How well do first-principles methods describe ilmenite CdSnO3 (R-3)?

Lattice constant a: calculated: DFT (r2SCAN) 5.49 Å; DFT (LDA) 5.438 Å; hybrid DFT (HSE06) 5.463 Å; DFT-PBEsol 5.493 Å; DFT-PBE 5.556 Å | expt.: 5.453 Å; 5.454 Å (ilmenite)
Lattice constant c: calculated: DFT-PBEsol 14.99 Å; DFT (LDA) 14.73 Å; DFT-PBE 15.28 Å; hybrid DFT (HSE06) 15.07 Å; DFT (r2SCAN) 15.06 Å | expt.: 14.96 Å; 14.968 Å (ilmenite)
Band gap: calculated: GW (G0W0@r2SCAN) 2.70 eV; hybrid DFT (HSE06) 2.79 eV; DFT-PBEsol 1.04 eV; mBJ 3.05 eV; PBE0 3.49 eV; PBEsol+D3(BJ) 1.10 eV; GW (G0W0@PBE) 2.30 eV; r2SCANh 2.70 eV; optB86b-vdW 1.20 eV; SCAN 1.62 eV; evGW@r2SCAN 3.04 eV; DFT (LDA) 1.07 eV; PBE+D3(BJ) 1.08 eV; GW (G0W0@HSE06) 3.11 eV | expt.: 3.07 eV (ilmenite)